Calculated properties

- cubic RuSi in Fm3̄m, cubic: DFT (PBE) average Fermi velocity 3.661 10⁵ m/s
- L12 YTl₃: DFT (PBEsol) average Fermi velocity 7.315 10⁵ m/s, Voigt–Reuss–Hill shear modulus 20.83 GPa, E_VRH 55.90 GPa, elastic stiffness constant C11 80.22 GPa, elastic stiffness constant C12 48.27 GPa, elastic stiffness constant C44 24.88 GPa
- cubic CeS in Fm3̄m, cubic: DFT (PBE) average Fermi velocity 1.227 10⁵ m/s, Voigt–Reuss–Hill shear modulus 52.00 GPa, E_VRH 129.9 GPa, elastic stiffness constant C11 231.9 GPa, elastic stiffness constant C12 13.73 GPa, elastic stiffness constant C44 30.06 GPa
- trigonal GaAlNSb in P3m1, trigonal: DFT (PBEsol) (remark: doubtful) average Fermi velocity 7.877 10⁵ m/s
- rhombohedral AgSnTeSe in R3m, rhombohedral: DFT (PBE) average Fermi velocity 7.989 10⁵ m/s
- cubic Sb in Pm3̄m, cubic, under 1 GPa: DFT (PBE) average Fermi velocity 15.96 10⁵ m/s, Voigt–Reuss–Hill shear modulus 23.21 GPa, E_VRH 61.81 GPa, elastic stiffness constant C11 150.4 GPa, elastic stiffness constant C12 16.59 GPa, elastic stiffness constant C44 9.24 GPa; vs expt.: Sb (R-3m) at ambient pressure: shear modulus = 19 GPa, Young's modulus = 78 GPa (293 K)
- trigonal MoTeSe in P3m1, trigonal: optB88-vdW average Fermi velocity 2.782 10⁵ m/s
- NiCu in Cmmm: DFT (PBE) average Fermi velocity 3.334 10⁵ m/s
- tetragonal TiNbN₂ in P4/mmm, tetragonal: DFT (r2SCAN) (remark: doubtful) average Fermi velocity 7.667 10⁵ m/s
- trigonal ZrWN₂ in P3̄m1, trigonal: DFT (PBE) (remark: doubtful) average Fermi velocity 3.546 10⁵ m/s
- delta-TaN in Fm-3m: LAK (remark: doubtful) average Fermi velocity 9.750 10⁵ m/s
- hexagonal NbP in P6̄m2, hexagonal: DFT (PBE) average Fermi velocity 3.087 10⁵ m/s
- L12 Au₃Ni in Pm3̄m, cubic, under 6 GPa: DFT (r2SCAN) average Fermi velocity 5.260 10⁵ m/s
- AgTiS2 in R3m, on the lattice of AgZrS2: DFT (PBE) average Fermi velocity 2.190 10⁵ m/s, largest on-site spin moment 0.654 Bohr magnetons
- cubic AuIn in Pm3̄m, cubic: DFT (r2SCAN) (remark: doubtful) average Fermi velocity 10.70 10⁵ m/s
- hexagonal MnTe in P6₃/mmc, hexagonal: DFT (LDA) average Fermi velocity 3.278 10⁵ m/s, largest on-site spin moment 4.180 Bohr magnetons; vs expt.: ordered moment = 4.62 μB (for Mn, at 2 K, by neutron diffraction, on a single crystal)
- CoCu2Al in R3m: DFT (PBE) average Fermi velocity 3.292 10⁵ m/s, DOS spin polarization near E_F -42.55 %, largest on-site spin moment 1.157 Bohr magnetons, Drude ħω_p (rms average over x, y and z) 5.132 eV, basal-plane Drude plasma energy ħω_p 5.068 eV, c-axis unscreened plasma energy 5.257 eV
- monoclinic Se in C2/m, monoclinic: PBEsol+D3(BJ) average Fermi velocity 5.501 10⁵ m/s
- HfMoN2 in P-3m1: DFT (PBE) average Fermi velocity 3.793 10⁵ m/s
- rhombohedral CuIn in R3̄m, rhombohedral: DFT (PBEsol) (remark: doubtful) average Fermi velocity 11.14 10⁵ m/s
- trigonal AuTlAsCl in P3m1, trigonal, under 1 GPa: optB88-vdW (remark: doubtful) average Fermi velocity 3.274 10⁵ m/s
- Heusler Co₂MnSi in Fm3̄m, cubic: DFT (PBEsol) average Fermi velocity 5.275 10⁵ m/s, DOS spin polarization near E_F 98.12 %, elastic stiffness constant C44 158.8 GPa, largest on-site spin moment 2.836 Bohr magnetons; vs expt.: ordered moment = 3.57 μB (Heusler, for Mn)
- NiAg in P-6m2: TPSS average Fermi velocity 3.268 10⁵ m/s, largest on-site spin moment 0.317 Bohr magnetons
- trigonal TiMoN₂ in P3̄m1, trigonal: DFT (PBEsol) (remark: doubtful) average Fermi velocity 3.427 10⁵ m/s
- bcc Ag: DFT (LDA) average Fermi velocity 13.62 10⁵ m/s
- B11 TiAg in P4/nmm, tetragonal: DFT (PBEsol) (remark: doubtful) average Fermi velocity 3.611 10⁵ m/s
- delta-NbN: WC average Fermi velocity 8.667 10⁵ m/s
- L12 Pd3Fe in Pm-3m: DFT (PBE) average Fermi velocity 3.069 10⁵ m/s, DOS spin polarization near E_F -47.64 %, largest on-site spin moment 3.272 Bohr magnetons; vs expt.: ordered moment = 2.73 μB (ordered AuCu3 type, for Fe)
- orthorhombic Pt₃Ag in Cmmm, orthorhombic: DFT (LDA) (remark: doubtful) average Fermi velocity 4.590 10⁵ m/s
- Mo in Im-3m: SCAN average Fermi velocity 8.266 10⁵ m/s
- dhcp Al: LDA (VWN) (remark: doubtful) average Fermi velocity 13.10 10⁵ m/s
- orthorhombic ordered TiSi₀.₅Ge₀.₅ in Pmmm, orthorhombic: DFT (r2SCAN) average Fermi velocity 4.096 10⁵ m/s